DFT results

formula & symmetry & case & method & remark & result & observed \\
\hline
Sr2HfS4 & Pbam & -1% uniaxial strain along [010] & DFT (LDA) & - & calculated band gap 1.3 eV & - \\
BiCdS2Br & C2/m & - & DFT-PBEsol & - & volume 24 Å³ per atom & volume 24.94 Å³/atom (293 K, diffraction) \\
Ga4N2PSb & Cm & - & SevenNet-l3i5 (machine-learned potential) & - & lowest optical phonon at the zone centre (negative if imaginary) 51.65 cm⁻¹ & - \\
AlWNb & I4mm & - & DFT-PBEsol & - & phonon-limited resistivity at 300 K 34 μΩ cm & - \\
IrPTe & Pca2_1 & lattice fixed to that of IrAsTe & optB88-vdW & - & calculated band gap 0.9 eV & - \\
Al4PAs2Sb & P-42m & - & DFT (LDA) & without LO-TO splitting & highest zone-center phonon 394 cm⁻¹ & - \\
Ag2SrBaP2 & P-3m1 & -1.2% isotropic strain within the (0001) plane & DFT-r2SCAN & without LO-TO splitting & highest zone-center phonon 244 cm⁻¹ & - \\
GaNaGeS4 & I-4 & - & PET-OMAD-S (machine-learned potential) & - & elastic constant C44 11.31 GPa; Poisson's ratio (Hill average) 0.330; longitudinal speed of sound in a polycrystal 3.523 km/s; transverse speed of sound in a polycrystal 1.777 km/s; elastic Debye temperature 205.8 K & - \\